indium tungsten molybdenum oxide In<sub>2</sub>W<sub>2</sub>Mo<sub>3</sub>O<sub>10</sub> (space group #2) | r2SCAN | bulk modulus K 66 GPa
lanthanum rhodium telluride La<sub>5</sub>RhTe<sub>4</sub> (space group #12) | r2SCAN+rVV10 | bulk modulus K 56 GPa
intermetallic Pd<sub>29</sub>Tl<sub>7</sub> (space group #25) | r2SCAN | bulk modulus K 154 GPa
lanthanum titanium oxide La<sub>2</sub>Ti<sub>3</sub>O<sub>9</sub> (space group #197) | r2SCAN | bulk modulus K 79 GPa
pyrite-type RhSe<sub>2</sub> | r2SCAN+rVV10 | bulk modulus K 130 GPa
intermetallic ZrIrAl<sub>5</sub> (space group #123) | r2SCAN | bulk modulus K 127 GPa
Ag4Au4As (space group I4/mmm) | r2SCAN | bulk modulus K 120 GPa
Hf5TaPt6In4Sb2 (space group C2) | r2SCAN | bulk modulus K 151 GPa
Tl<sub>2</sub>Si<sub>4</sub>O<sub>9</sub> (space group #176) | r2SCAN | bulk modulus K 104 GPa
V<sub>4</sub>Si<sub>4</sub>O<sub>13</sub> (space group #2) | r2SCAN+U | bulk modulus K 126 GPa
magnesium vanadium fluoride Mg<sub>2</sub>VF<sub>6</sub> (space group #136) | r2SCAN+U | bulk modulus K 105 GPa
α-Sn (space group #227) | r2SCAN+rVV10 | bulk modulus K 45 GPa [expt.: bulk modulus 43 GPa (diamond cubic (alpha))]
platinum tin selenide PtSnSe (space group #29) | r2SCAN+rVV10 | bulk modulus K 123 GPa
ordered NiIn<sub>0.5</sub>Al<sub>0.5</sub> (space group #225) | r2SCAN | bulk modulus K 156 GPa
strontium indium sulfide SrIn<sub>2</sub>S<sub>4</sub> (space group #66) | r2SCAN | bulk modulus K 36 GPa
Ca2HfO3 (space group P63/mmc) | r2SCAN | bulk modulus K 155 GPa
HgPt4Te3 (space group P63/mmc) | r2SCAN | bulk modulus K 36 GPa
indium molybdenum oxide InMo<sub>2</sub>O<sub>4</sub> (space group #2) | r2SCAN | bulk modulus K 50 GPa
YPd2Sn (space group Fm-3m) | r2SCAN | bulk modulus K 118 GPa
BaAl<sub>2</sub>Si<sub>3</sub>S<sub>10</sub> (space group #124) | r2SCAN+rVV10 | bulk modulus K 21 GPa
cesium neodymium cobalt silicide CsNd<sub>8</sub>Co<sub>8</sub>Si<sub>8</sub> (space group #65) | r2SCAN+rVV10 | bulk modulus K 24 GPa
calcium gallium nitride CaGaN (space group #129) | r2SCAN | bulk modulus K 84 GPa
LiBa<sub>2</sub>B<sub>5</sub>O<sub>10</sub> (space group #11) | r2SCAN | bulk modulus K 77 GPa
Mo3ZnSi5 (space group Fdd2) | r2SCAN | bulk modulus K 202 GPa